Computed values

Task: estimate the PBE result for theta-TaN in P-6m2 (remark: doubtful: it includes the strain energy of another functional's geometry).
Answer: ΔHf -1.12 eV/atom
Experimentally, TaN (hexagonal) has a formation enthalpy of -1.3 eV/atom (298 K).

Task: estimate the PET-OMat-S (machine-learned potential) result for Zn substituting for In in InAlPAs in R3m (1 in 7).
Answer: substitutional energy 0.03 eV

Q: What does PBE give for RuPt3Ni2 in C2/m (remark: doubtful: it includes the strain energy of another functional's geometry)?
A: The ΔHf is 0.03 eV/atom.

Q: What does PBE give for a neutral O vacancy (site 3 of 6) in Ga3AlO6 in Cm (40-atom cell)?
A: The calculated width of the largest electronic gap close to EF is 1.962 eV and the calculated energy gap between occupied and unoccupied states is 1.962 eV.
Experiment gives Al0.5Ga1.5O3 (alloy, monoclinic beta, C2/m) a band gap of 5.15 eV (film, XPS energy loss onset).

Task: estimate the r2SCAN result for HfZr3S8 in C222.
Answer: volume per atom 23.9 Å^3/atom

Task: estimate the PBE result for Mg2AgCuAs2 in P-4m2.
Answer: DOS within ~0.2 eV of EF 0.076 states/eV per atom

Task: estimate the r2SCAN result for the Al2NP (11-20) surface in P3m1 (7.0-Å-thick slab).
Answer: electron affinity 3.57 eV

Task: estimate the r2SCAN+D3(BJ) result for Sn_{Ga} (site 2 of 4) in InGaSe2 in P3m1 (doped with 25% tin).
Answer: mean dopant–neighbour distance over the 4 closest atoms 2.813 Å and per-atom volume change ΔV/V0 1.224 %

Task: estimate the PBE result for a sheet of Pd3SeS5 (remark: doubtful).
Answer: ionization potential 6.26 eV

Q: What does PBE+rVV10L give for the WMoN2 (100) surface in Pnnm (7.3-Å-thick slab) (remark: doubtful: it includes the strain energy of another functional's geometry)?
A: The E_surf is 2.45 J m-2.

Task: estimate the r2SCAN result for Al2PSb in Pm.
Answer: average distance from Sb to its 4 nearest neighbors 2.635 Å

Q: What does r2SCAN give for the B33 ZrNi (010) surface (9.9-Å-thick slab)?
A: The DOS within ~0.2 eV of EF is 0.771 states/eV per atom.

Q: What does PBEsol give for the Ga3As2Sb (100) surface in I-4m2 (6.2-Å-thick slab) (remark: doubtful)?
A: The E_vac − EF is 4.73 eV.

Q: What does LDA give for Te_{Ag} (q = 0) in silver antimony telluride in R-3m (28-atom supercell)?
A: The DOS within ~0.4 eV of EF is 0.354 states/eV per atom.

Task: estimate the PBE result for the SnGe (10-10) surface in P6_3mc (hydrogen-terminated film, 11.1 Å thick).
Answer: electron affinity 3.75 eV

Task: estimate the r2SCAN result for Ti_{Hf} in HfMoCN in P3m1 (1 in every 9 substituted).
Answer: length of lattice vector a 2.981 Å, c-axis length 5.741 Å, mean dopant–neighbour distance over the 6 closest atoms 2.280 Å and per-atom volume change ΔV/V0 -0.992 %